Computed values

Task: estimate the DFT (PBE) result for a (110)-oriented Mo surface in Im-3m, cubic.
Answer: electron work function 4.54 eV
Measurements on it find a work function of 4.95 eV ((110) face).

Q: What does DFT (PBE) give for a (11-20)-oriented BaNi surface in P6_3/mmc, hexagonal (NSP calculation)?
A: The electron work function is 2.38 eV.